First-principles data

We ran HISS on YTaPb (P4/nmm, tetragonal) (on the lattice of YTaGe) and found that its calculated band gap is 0.0 eV. We ran r²SCAN on Ta2O5 (Pbam, orthorhombic) (+1% uniaxial strain along [100]) and found that its volume is 17 Å³ per atom. In the lab, unstrained Ta2O5 (Pmmm) shows a volume of 12.73 Å³/atom (diffraction).